Formula & Symmetry & Case & Theory & Result & lab value \\
\hline
ordered Hf₀.₅Ti₁.₅Mn & P4/mmm & - & PBEsol & lattice constant a 2.990 Å; lattice constant c 9.915 Å; density 8.094 g/cm³; mean distance to the nearest neighbour 2.597 Å; shortest distance between two atoms 2.499 Å & - \\
USiSe & I4/mmm & - & PBEsol & lattice constant a 3.851 Å; lattice constant c 15.87 Å & - \\
CsRbK2Cl4 & P2/m & - & r2SCAN & lattice constant a 8.008 Å; lattice constant b 4.614 Å; lattice constant c 8.075 Å & - \\
C-type Y₂O₃ & - & Pb_Y defect (site 1 of 2), 1 in 16 & r2SCAN & lattice constant a 10.64 Å; mean distance from the doped site to its 6 nearest neighbours 2.372 Å; change in volume per atom 0.771 % & - \\
ordered Hf₀.₂₅Zr₀.₇₅Bi & Pmmn & Sc_Hf defect, 1 in 4 & PBEsol & lattice constant a 5.599 Å; lattice constant b 11.18 Å; lattice constant c 6.267 Å; mean distance from the doped site to its 10 nearest neighbours 3.196 Å; change in volume per atom 0.179 % & - \\
Ni₉NbSi₂ & P4/mmm & Pd_Ni defect (site 1 of 4), 1 in 36 & r2SCAN & lattice constant a 3.564 Å; lattice constant c 10.46 Å; mean distance from the doped site to its 12 nearest neighbours 2.592 Å; change in volume per atom 0.987 % & - \\
AlBiF₆ & R3̄ & Sn_Bi defect, 1 in 4 & r2SCAN & lattice constant a 5.173 Å; lattice constant c 14.10 Å; mean distance from the doped site to its 6 nearest neighbours 2.169 Å; change in volume per atom -1.569 % & - \\
A15 Cr₃Si & - & Ag_Si defect, 1 in 8 & r2SCAN & lattice constant a 4.504 Å; mean distance from the doped site to its 12 nearest neighbours 2.585 Å; change in volume per atom 1.628 % & - \\
Nb₂TaC₂ & R3̄m & - & r2SCAN & lattice constant a 3.153 Å; lattice constant c 22.46 Å; density 10.07 g/cm³; mean distance to the nearest neighbour 2.193 Å; shortest distance between two atoms 2.182 Å & - \\
Ti₂CoS₄ & C2/m & - & r2SCAN & lattice constant a 12.48 Å; lattice constant b 3.365 Å; lattice constant c 5.834 Å; density 4.317 g/cm³; mean distance to the nearest neighbour 2.338 Å; β of the conventional cell 117.3 ° & b = 3.404 Å (neutron powder diffraction, on the paper's own axes) \\
Nb5Te & C2/m & I substituting for Te, 1 in 4 & r2SCAN & lattice constant a 4.591 Å; lattice constant b 13.83 Å; lattice constant c 3.501 Å; mean distance from the doped site to its 14 nearest neighbours 3.100 Å; change in volume per atom 0.170 % & - \\
CeP₂ & P2₁/c & - & PBEsol & lattice constant a 4.004 Å; lattice constant b 6.203 Å; lattice constant c 9.888 Å; density 5.719 g/cm³; mean distance to the nearest neighbour 2.432 Å; β of the conventional cell 107.2 ° & - \\
NiPd₂Co & P6̄m2 & Au_Ni defect, 1 in 9 & r2SCAN & lattice constant a 2.683 Å; lattice constant c 8.562 Å; mean distance from the doped site to its 12 nearest neighbours 2.750 Å; change in volume per atom 1.459 % & - \\
RuI₃ & - & Co_Ru defect in a sheet, 1 in 8 & PBEsol & lattice constant a 6.762 Å; height between the outermost atoms 3.042 Å; mean distance from the doped site to its 6 nearest neighbours 2.557 Å; change in area per atom -0.711 % & - \\
Cu3Au-type SnPt₃ & - & Au_Pt defect, 3.7% Au & r2SCAN & lattice constant a 4.032 Å; mean distance from the doped site to its 12 nearest neighbours 2.873 Å; change in volume per atom 0.478 % & - \\
Ga₅IrU & P4/mmm & - & r2SCAN & lattice constant a 4.310 Å; lattice constant c 6.678 Å & a = 4.317, c = 6.745 Å (HoCoGa5 type, diffraction) \\
In₂BaTe₄ & Cccm & Bi_Te defect (site 1 of 2), 1 in 16 & r2SCAN & lattice constant a 7.250 Å; lattice constant b 12.24 Å; lattice constant c 12.32 Å; mean distance from the doped site to its 2 nearest neighbours 2.915 Å; change in volume per atom 0.059 % & - \\
Sn₂Ag₅Au₅ & C2/m & - & r2SCAN & lattice constant a 12.93 Å; lattice constant b 4.141 Å; lattice constant c 9.321 Å & - \\
B2 InRh & - & Sn_In defect, 1 in 16 & r2SCAN & lattice constant a 3.206 Å; mean distance from the doped site to its 8 nearest neighbours 2.737 Å; change in volume per atom 0.125 % & - \\
ScAg2O4 & I41/a & - & r2SCAN & lattice constant a 5.744 Å; lattice constant c 9.811 Å; density 6.662 g/cm³; mean distance to the nearest neighbour 2.086 Å; mean distance from Sc to its 8 nearest neighbours 2.275 Å & - \\
Cd5STe4 & I-4m2 & Se substituting for S, 1 in 5 & r2SCAN & lattice constant a 4.560 Å; lattice constant c 31.96 Å; mean distance from the doped site to its 4 nearest neighbours 2.708 Å; change in volume per atom 0.525 % & - \\
NiCoCa₂N₂ & P4₂/mnm & O_N defect, 1 in 8 & r2SCAN & lattice constant a 5.020 Å; lattice constant c 6.997 Å; mean distance from the doped site to its 2 nearest neighbours 1.827 Å; change in volume per atom -0.023 % & - \\
orthorhombic PtSi & - & - & r2SCAN & lattice constant a 5.601 Å; lattice constant b 3.622 Å; lattice constant c 5.944 Å & a = 5.577 Å (diffraction, on the paper's own axes) \\
Cu₂SrO₃ & Cmmm & Li_Cu defect, 1 in 12 & r2SCAN & lattice constant a 3.919 Å; lattice constant b 11.45 Å; lattice constant c 3.513 Å; mean distance from the doped site to its 4 nearest neighbours 1.980 Å; change in volume per atom -0.397 % & - \\
Pd₉Fe₂Mg & P4/mmm & - & PBEsol & lattice constant a 3.853 Å; lattice constant c 11.54 Å & - \\
AgYCaS₃ & C2/m & P_S defect (next to 4 Ag and 2 Y), 1 in 18 & r2SCAN & lattice constant a 17.31 Å; lattice constant b 3.869 Å; lattice constant c 8.111 Å; mean distance from the doped site to its 6 nearest neighbours 2.586 Å; change in volume per atom -0.455 % & - \\
IrMnCaGe₂ & I4̄m2 & - & PBEsol & lattice constant a 4.011 Å; lattice constant c 10.70 Å & - \\
TbB₆ & Pm3̄m & - & PBEsol & lattice constant a 4.088 Å & a = 4.11 Å (cubic) \\
Bi₂AuZr₆ & P31m & - & r2SCAN & lattice constant a 7.910 Å; lattice constant c 3.834 Å & - \\
Sc2Ni4GaGe3 & P-4m2 & In substituting for Ge (4-fold site), 1 in 12 & r2SCAN & lattice constant a 3.874 Å; lattice constant c 9.941 Å; mean distance from the doped site to its 4 nearest neighbours 2.525 Å; change in volume per atom 1.331 % & - \\
Au₂RhSr₈ & C2/m & - & r2SCAN & lattice constant a 13.37 Å; lattice constant b 9.648 Å; lattice constant c 7.389 Å; density 4.383 g/cm³; mean distance to the nearest neighbour 3.012 Å; β of the conventional cell 107.8 ° & - \\
ferroelectric NbLiO₃ & R3c & Al_Li defect, 1 in 8 & r2SCAN & lattice constant a 5.117 Å; lattice constant c 13.94 Å; mean distance from the doped site to its 6 nearest neighbours 1.926 Å; change in volume per atom -0.393 % & - \\